Computed values

Ti2SrBaO6 [P4/mmm], (110) biaxial strain, ε = -1.5% | DFT (r2SCAN) | lattice constant a: 3.945 Å | lattice constant c: 7.791 Å | density: 5.710 g/cm³ | mean distance to the nearest neighbour: 2.110 Å | shortest distance from O to its first shell of neighbours: 1.914 Å | longest distance from O to its first shell of neighbours: 1.982 Å
MgSnGe2N4 [Cm], (001) biaxial strain, ε = -2.4% | DFT (PBEsol) | lattice constant a: 8.715 Å | lattice constant b: 5.442 Å | lattice constant c: 5.137 Å | density: 5.541 g/cm³ | mean distance to the nearest neighbour: 1.897 Å | shortest distance from N to its first shell of neighbours: 1.811 Å
ZrTi2CrC4 [C2/m], -1% biaxial strain in the (001) plane | DFT (PBEsol) | lattice constant a: 10.05 Å | lattice constant b: 3.057 Å | lattice constant c: 5.319 Å | density: 5.912 g/cm³ | mean distance to the nearest neighbour: 2.123 Å | shortest distance from Ti to its first shell of neighbours: 2.109 Å
V2Ag2Na3F13 [C2/m] | PBE+U | lattice constant a: 11.35 Å | lattice constant b: 5.550 Å | lattice constant c: 8.440 Å | β of the conventional cell: 95.70 °
GaInMn6N2 [P4/mmm], (001) biaxial strain, ε = -3% | DFT (PBEsol) | lattice constant a: 3.658 Å | lattice constant c: 7.811 Å | density: 8.612 g/cm³ | mean distance to the nearest neighbour: 2.007 Å | shortest distance from Mn to its first shell of neighbours: 1.834 Å | longest distance from Mn to its first shell of neighbours: 1.971 Å
vysotskite (PdS) | DFT (PBE) | lattice constant a: 6.517 Å | lattice constant c: 6.676 Å | density: 6.488 g/cm³ | mean distance to the nearest neighbour: 2.350 Å; vs measured: a = 6.43, c = 6.63 Å (tetragonal), density 6.6 g/cm³ (tetragonal, 298.15 K)
Al2CoRu [P4/mmm] | DFT (PBEsol) | lattice constant a: 2.919 Å | lattice constant c: 5.806 Å | density: 7.184 g/cm³ | mean distance to the nearest neighbour: 2.510 Å
GeBi4Te7 [P-3m1] | rev-vdW-DF2 | lattice constant a: 4.389 Å | lattice constant c: 23.98 Å | density: 7.476 g/cm³ | mean distance to the nearest neighbour: 3.083 Å | shortest distance from Bi to its first shell of neighbours: 3.081 Å | longest distance from Bi to its first shell of neighbours: 3.277 Å; vs measured: a = 4.356, c = 23.928 Å (powder X-ray diffraction), density 7.638 g/cm³ (trigonal, calculated from lattice parameters)